Calculated properties

DFT (PBEsol) predicts that In2Ga3BN6 in P3m1, trigonal has an atomic volume of 11.8 Å3/atom.
SevenNet-l3i5 (machine-learned potential) gives Cu2O in Cmcm an atomic volume of 13.3 Å3/atom. Measurements on Cu2O (Pn-3m) find a volume of 12.96 Å³/atom (diffraction).
hybrid DFT (HSE06) predicts that an isolated sheet of WS2 (biaxially strained in plane by -2%) has a calculated E_gap of 2.49 eV.
PET-MAD-S 1.6 (machine-learned potential) predicts that HfSnO4 in Cmmm, orthorhombic (-0.5% uniaxial deformation along [010]) has a strain energy per atom of 0.401 meV atom⁻¹ and a σ_uniaxial (tensile > 0) of -2.080 GPa.
r2SCAN+D3(BJ) predicts that AlB3As4 in Imm2, orthorhombic has a mass per unit volume of 3.618 g cm⁻³, an average nearest-neighbor distance of 2.004 Å, a unit-cell parameter a of 3.505 Å, a unit-cell edge length b of 15.09 Å, a unit-cell parameter c of 6.235 Å and an avg. 1NN shell distance (As site) of 2.006 Å.
MACE-MPA-0 (machine-learned potential) predicts that Ga2NAs in P3m1 has an atomic volume of 17.3 Å3/atom.
TPSS predicts that Ta2W3N5 in P-6m2, hexagonal has a density of states N(E) averaged over approximately E_F ± 0.2 eV of 0.352 states/eV per atom.
PET-OMat-S (machine-learned potential) gives AuMnAs in P4/nmm, tetragonal (remark: not the ground state) a c11 of 101.9 GPa, a c12 of 145.1 GPa, a c13 of 58.55 GPa, a c33 of 120.1 GPa and a c44 of 3.05 GPa.
DFT-LDA predicts that Ba2SnSi2O8 in P4bm, tetragonal has a calculated minimum direct energy gap of 3.029 eV.
DFT (PBEsol) gives ScLuTa2O8 in P2, monoclinic a conduction-band effective mass of 1.71 m_e.
DFT (PBEsol) gives CsPbBr2I in Amm2 (+3% uniaxial strain along [100]) a longest center-to-vertex distance in the I coordination polyhedron of 3.167 Å and an average Poisson strain of -0.409 %.
WC predicts that VNbCN in R3m, rhombohedral (ε_biax = -2.4% in the (0001) plane) has a density of states N(E) averaged over approximately E_F ± 0.2 eV of 0.422 states/eV per atom and an average Fermi velocity of 4.755 10⁵ m/s.
DFT-LDA gives Ta2O5 in Cmmm, orthorhombic (+2% uniaxial deformation along [010]) a strain energy per atom of 4.806 meV atom⁻¹ and a σ_uniaxial (tensile > 0) of 5.470 GPa.
DFT (PBE) predicts that Ni3Cu3Sn2 in R-3m, rhombohedral (under 2.5 GPa pressure) has an atomic volume of 13.5 Å3/atom.
DFT (PBE) gives Sr2TiPbO6 in P4/mmm, tetragonal a mass per unit volume of 6.263 g cm⁻³, an average nearest-neighbor distance of 2.162 Å, a unit-cell parameter a of 4.125 Å, a unit-cell parameter c of 8.200 Å and a mean Sr-site bond distance (CN = 12) of 2.913 Å.
DFT (PBE) predicts that LuSi2TaO8 in I-4, tetragonal (ε_biax = +1.2% in the (001) plane) (remark: doubtful: the k-points may have missed a band edge, or a crossing of bands) has a conduction-band effective mass of 4.98 m_e.
DFT (PBE) gives NbMoN2 in P-3m1 an atomic volume of 10.6 Å3/atom.
DFT (r2SCAN) gives Ge8SSe4Te3 in Pm (+4.5% uniaxial strain along [010], other dimensions held) a conduction-band effective mass of 0.30 m_e.
PBE+U predicts that CoV2O3F6 in C2, monoclinic has a magnetic moment of 0.42 μB per atom.
vdW-DF-cx predicts that Pb2ZrSnO6 in P4/mmm, tetragonal has a conduction-band effective mass of 0.26 m_e.
DFT (PBEsol) gives beta-tin Ge a longitudinal wave speed c_L in a polycrystal of 4.509 km s⁻¹, a polycrystalline shear wave velocity of 2.496 km s⁻¹ and a Debye characteristic temperature from elastic data of 313.9 K. Experimentally, Ge (Fd-3m) has a longitudinal speed of sound of 5.41 km/s. Experimentally, Ge (cubic, Fd-3m) has a transverse speed of sound of 3.2 km/s. Experimentally, Ge (diamond cubic, Fd-3m) has a Debye temperature of 378 K (calorimetric, from low-temperature heat capacity).
PBE+U predicts that Hg2CoF6 in Pnnm has a unit-cell parameter a of 5.161 Å, a unit-cell edge length b of 5.173 Å and a unit-cell parameter c of 10.53 Å.
HSE06@PBE predicts that an isolated sheet of ordered WSe1.5S0.5 has a calculated minimum direct energy gap of 2.074 eV.
optB88-vdW gives tetragonal HfO2 (ε_biax = +1% in the (001) plane) a calculated E_gap of 4.66 eV. In the lab, unstrained HfO2 (monoclinic, P21/c) shows a band gap of 5.7 eV.
DFT (PBEsol) gives CdHg2Te3 in C222 an atomic volume of 35.4 Å3/atom.
CHGNet 0.3.0 (machine-learned potential) gives NbMo in Cmmm, orthorhombic an atomic volume of 17.0 Å3/atom.
PET-OMat-S (machine-learned potential) gives PtNi2Si6 in I4/mmm, tetragonal (under 4.5 GPa pressure) an atomic volume of 14.0 Å3/atom.
RPBE predicts that Ge6SSe3Te2 in Cm, monoclinic has an atomic volume of 26.4 Å3/atom.
optB88-vdW predicts that Mo3ReS8 in Pmm2, orthorhombic (ε_biax = -2% in the (010) plane) has a density of states N(E) averaged over approximately E_F ± 0.4 eV of 0.224 states/eV per atom.
DFT (PBEsol) predicts that Lu3TaO7 in Cmmm has a calculated E_gap of 2.92 eV.
MACE-MPA-0 (machine-learned potential) gives PdNiGe2 in Pmn2_1, orthorhombic an atomic volume of 15.2 Å3/atom.
DFT-LDA gives ordered Ge0.25Si0.75 in P3m1, trigonal a c33 of 213.7 GPa, a c44 of 49.95 GPa, a polycrystalline Poisson's ratio ν (Hill average) of 0.218, an estimated Vickers hardness (empirical correlation) of 9.588 GPa, a longitudinal wave speed c_L in a polycrystal of 7.362 km s⁻¹ and a polycrystalline shear wave velocity of 4.421 km s⁻¹.